Calculated properties

Experimentally, CsCdCl3 (Pm-3m) has a = 5.2 Å (diffraction). Experimentally, CsCdCl3 (P63/mmc) has a density of 3.96 g/cm³ (single crystal, measured density). cubic CsCdCl3 (space group Pm-3m) was studied in r²SCAN, where its lattice constant a equals 5.260 Å, its density equals 4.014 g/cm³, its mean distance to the nearest neighbour equals 2.848 Å and its mean distance from Cl to its 2 nearest neighbours equals 2.630 Å.

A sheet of WSe2 (two layers, turned 180°, Se over W) was studied in r²SCAN, where its ionization energy equals 5.22 eV.

Within GGA-PBEsol, Cd2MgZnS2Se2 (space group P3m1) (1 + 1 superlattice) is found to have a density of 4.549 g/cm³, a mean distance to the nearest neighbour of 2.450 Å, a lattice constant a of 4.105 Å, a lattice constant c of 13.42 Å, a mean distance from Zn to its 4 nearest neighbours of 2.447 Å and a mean distance from Mg to its 4 nearest neighbours of 2.513 Å.

Within LDA+U, a two-dimensional crystal of Co1 O2 (parallel-stacked bilayer with O directly above non-interfacial O) is found to have an electron affinity of 7.70 eV.

A two-dimensional crystal of Ga1 In1 S2 (two monolayers stacked with a 180° twist, sulfur above sulfur) was studied in PBE+D3(BJ), where its binding energy of the two layers equals 0.185 J/m².

A sheet of In2SeS (two layers, turned 180°, S over In) was studied in HSE06@PBE (remark: doubtful), where its ionization energy equals 6.10 eV.

Within PBE+D3(BJ), trigonal Se3 Te1 W2 (space group P3m1, No. 156) is found to have a lattice constant a of 3.333 Å, a lattice constant c of 13.03 Å, a density of 9.699 g/cm³, a mean distance to the nearest neighbour of 2.570 Å and a mean distance from W to its 6 nearest neighbours of 2.585 Å.

Within GGA-PBEsol, monoclinic Hf1 O8 Ti2 Zr1 (space group P21, No. 4) (2/2 SL) (remark: doubtful) is found to have a mean electron mass of 3.44 m_e.

rhombohedral Li1 Na1 Nb1 O6 Ta1 (space group R3, No. 146) (1/1 SL) was studied in MACE-MPA-0+D3(BJ) (machine-learned potential), where its elastic constant C44 equals 60.93 GPa, its highest zone-centre vibration of the computed cell equals 912.1 cm⁻¹, its Poisson's ratio (Hill average) equals 0.259, its longitudinal speed of sound in a polycrystal equals 5.947 km/s, its transverse speed of sound in a polycrystal equals 3.393 km/s and its elastic Debye temperature equals 497.5 K.

monoclinic As4 Mo2 Nb1 Ta1 (space group Pm, No. 6) (1/1 SL) was studied in GGA-PBE, where its energy of formation equals -0.38 eV/atom.

Within GGA-PBE, orthorhombic Ge2 Hf1 Ti1 (space group Amm2, No. 38) is found to have a lattice constant a of 7.545 Å, a lattice constant b of 3.844 Å, a lattice constant c of 4.876 Å, a density of 8.728 g/cm³, a mean distance to the nearest neighbour of 2.664 Å and a mean distance from Hf to its 12 nearest neighbours of 3.001 Å.

orthorhombic Al1 Ca1 In1 (space group Imma, No. 74) (1/1 SL) was studied in GGA-PBEsol, where its volume equals 23.4 Å³/atom.